Simulation summary

Compound & Symmetry & Case & observed & Method & Remark & Result \\
\hline
K$_{2}$HfH$_{6}$ & P$\bar{6}$2m, hexagonal & - & - & PET-OMat-S+D3(BJ) (machine-learned potential) & - & V/N 12.2 A^3/atom \\
W4Nb3Mo & Cm & +1.5% biaxial strain in the (001) plane & - & PET-MAD-S 1.6 (machine-learned potential) & - & lowest Γ-point phonon frequency excluding acoustic modes (imaginary reported as negative) 121.5 1/cm \\
anatase HfO2 & I41/amd & - & HfO2 (P21/c): highest zone-centre phonon = 773 cm⁻¹ (Raman scattering) & PET-OMAD-S (machine-learned potential) & without LO-TO splitting & highest phonon wavenumber at q = 0 (without LO–TO splitting) 639 1/cm \\
RuRh$_{2}$In$_{3}$ & P4/mmm, tetragonal & - & - & PET-OMat-S (machine-learned potential) & - & frequency of the highest optical mode at Γ in the computed cell 203.7 1/cm \\
CaTi$_{2}$Ir$_{3}$ & P4/mmm, tetragonal & - & - & hybrid DFT (HSE06) & - & V/N 16.5 A^3/atom \\
Ti$_{2}$MoNi & P4/mmm, tetragonal & - & - & DFT (PBEsol) & - & C$_{13}$ 112.9 GPa; C$_{33}$ 285.6 GPa; C$_{44}$ 40.20 GPa; direction-averaged Drude plasma frequency 4.509 eV; Drude ħω_p (ab-plane component) 4.756 eV; Drude plasma energy ħω_p along the c axis 3.969 eV \\
Li$_{2}$Cd$_{2}$PBi & R3m, rhombohedral & - & - & SevenNet-l3i5 (machine-learned potential) & - & modulus of rigidity (Hill average) 10.96 GPa; aggregate Young's modulus Y (VRH) 29.71 GPa; C$_{11}$ 47.22 GPa; C$_{12}$ 29.48 GPa; C$_{13}$ 25.25 GPa; C$_{33}$ 52.41 GPa \\
InGaSSe & P6$_{3}$mc, hexagonal & - & - & vdW-DF & - & E$_{f}$ -0.65 eV per atom \\
In$_{3}$Al$_{2}$P$_{3}$Sb$_{2}$ & R3m, rhombohedral & - & - & DFT (LDA) & - & V/N 26.2 A^3/atom \\
CaTiPd$_{2}$ & P4/mmm, tetragonal & - & - & DFT (LDA) & - & D(E) averaged from about 0.2 eV below to about 0.2 eV above E$_{F}$ 0.768 states/eV per atom \\
PtTe & P6$_{3}$/mmc, hexagonal & - & volume = 19.93 Å³/atom (diffraction) & r2SCAN-L & - & V/N 22.3 A^3/atom \\
Au2Cu & I4/mmm & - & - & EAM (force field) & - & V/N 15.3 A^3/atom \\
HfNiPb & F-43m & - & - & DFT (r2SCAN) & - & V/N 19.4 A^3/atom \\
ilmenite-type nickel titanium trioxide & - & +4.5% [1$\bar{1}$00] uniaxial strain & - & PBEsol+DMFT & not the ground state & largest paramagnetic-state d-shell local moment at long times 1.861 Bohr magnetons; maximum equal-time d-shell moment 1.903 Bohr magnetons \\
Ti$_{3}$C$_{2}$N & P$\bar{3}$m1, trigonal & +2.4% [1$\bar{1}$00] uniaxial strain, lateral dimensions fixed & - & mBEEF & - & D(E) averaged from about 0.2 eV below to about 0.2 eV above E$_{F}$ 0.225 states/eV per atom \\
BaAu$_{2}$InS$_{4}$ & I222, orthorhombic & - & - & PET-OMat-S (machine-learned potential) & - & modulus of rigidity (Hill average) 11.99 GPa; aggregate Young's modulus Y (VRH) 31.98 GPa; Poisson's ratio (Voigt–Reuss–Hill average) 0.333; longitudinal wave velocity of the polycrystalline aggregate 2.765 km s⁻¹; transverse sound velocity v$_{t}$ of the polycrystalline aggregate 1.383 km s⁻¹; elastic-constant Debye temperature T$_{D}$ 156.7 K \\
RbAsH$_{2}$ & Imm2, orthorhombic & - & - & DFT (PBEsol) & - & hole conductivity effective mass (directional harmonic mean) 0.488 m_e \\
Na$_{2}$CdSnCl$_{6}$ & R3, rhombohedral & - & - & r2SCANh & - & computed electronic band gap 3.78 eV \\
Al$_{2}$SSe$_{2}$ & Cm, monoclinic & - & - & SevenNet-0 (machine-learned potential) & - & lowest Γ-point phonon frequency excluding acoustic modes (imaginary reported as negative) 47.39 1/cm \\
OsSi4As4 & P1 & - & - & PET-OMAD-S (machine-learned potential) & - & bulk modulus 105 GPa \\
Cs$_{6}$OS$_{2}$ & P$\bar{3}$m1, trigonal & - & - & DFT (r2SCAN) & - & V/N 36.7 A^3/atom \\
MgLa$_{2}$HfO$_{6}$ & R$\bar{3}$, rhombohedral & - & - & DFT (PBEsol) & - & E$_{f}$ -3.38 eV per atom \\
NaSr$_{2}$AsO & P4/mmm, tetragonal & - & - & DFT (r2SCAN) & - & hole conductivity effective mass (directional harmonic mean) 0.228 m_e \\
Ca$_{4}$Ni & Pm$\bar{3}$m, cubic & - & - & SCAN+rVV10 & - & E$_{f}$ -0.02 eV per atom \\
CrMn$_{2}$Ru & Fm$\bar{3}$m, cubic & fixed CrMn$_{2}$Ni cell & - & AM05 & doubtful: a control may not isolate what it is meant to, or may not be quite as described & D(E) averaged from about 0.2 eV below to about 0.2 eV above E$_{F}$ 0.786 states/eV per atom; mean carrier speed at the Fermi energy 2.085 10⁵ m/s; electron spin polarization in an energy window around E$_{F}$ 73.41 %; maximum site-projected spin moment 2.913 Bohr magnetons \\
YTiC & P4/nmm & - & - & MACE-MPA-0 (machine-learned potential) & - & modulus of rigidity (Hill average) 49.03 GPa; aggregate Young's modulus Y (VRH) 122.9 GPa; C$_{11}$ 139.8 GPa; C$_{12}$ 73.47 GPa; C$_{13}$ 53.72 GPa; C$_{33}$ 113.4 GPa \\
ordered Zr$_{0.5}$Ti$_{0.5}$Se$_{2}$ & P2/m, monoclinic & -3% [010] uniaxial strain, lateral dimensions fixed & - & optB88-vdW & - & D(E) averaged from about 0.2 eV below to about 0.2 eV above E$_{F}$ 0.221 states/eV per atom \\
Mn$_{3}$Mo & Immm, orthorhombic & -2.4% (001) biaxial strain & - & DFT (r2SCAN) & doubtful & V/N 13.9 A^3/atom \\
titanium orthosilicate & Pnc2, orthorhombic & - & - & DFT (r2SCAN) & without LO-TO splitting & highest phonon wavenumber at q = 0 (without LO–TO splitting) 874 1/cm \\
HfTaAg & P4/nmm, tetragonal & - & - & DFT (r2SCAN) & - & phonon-limited basal-plane resistivity at 300 K 25.02 uOhm cm; e-ph resistivity at 300 K (I ∥ c) 44.20 uOhm cm; λ 0.591; electronic mean free path at T = 300 K 4.151 nm \\
Co10SiGe & Imm2 & - & - & DFT (PBEsol) & doubtful: it relaxed to a cell whose proportions differ from the given one's by over 8% & V/N 10.5 A^3/atom \\
La$_{3}$FeBi & R3m, rhombohedral & - & - & MACE-MPA-0 (machine-learned potential) & - & E$_{f}$ -0.44 eV per atom \\